DFT results

Cu6ZnBi [P-6m2, No. 187] / AM05 / theoretical bandgap 0.0 eV
HfZrTi2O8 [P422, No. 89] / vdW-DF-cx / theoretical bandgap 3.0 eV
α′-CoFe, (110) face, 7.9 Å thick layer / LDA / theoretical bandgap 0.0 eV [expt.: bulk CoFe (phase not stated): band gap 0 eV (metallic, no gap)]
Ag2CuAl2 [Immm, No. 71], (001) face, 13.6 Å thick layer / PBE / theoretical bandgap 0.0 eV
hafnium(IV) oxide, thin film exposing the (001) face, approx. thickness 8 Å, Zr instead of the outermost Hf / GLLB-SC / theoretical bandgap 6.0 eV
NaSnN [P63mc], (11-20) surface, 8.3 Å film / HSE06 / theoretical bandgap 1.2 eV
wurtzite zinc telluride / HSE06@PBE / theoretical bandgap 1.9 eV [expt.: ZnTe (P63mc): band gap 2.3 eV (nanostructure, micro-photoluminescence of single nanowires at room temperature)]
PdPBr [P2_12_12_1, No. 19] / PBEsol / theoretical bandgap 0.2 eV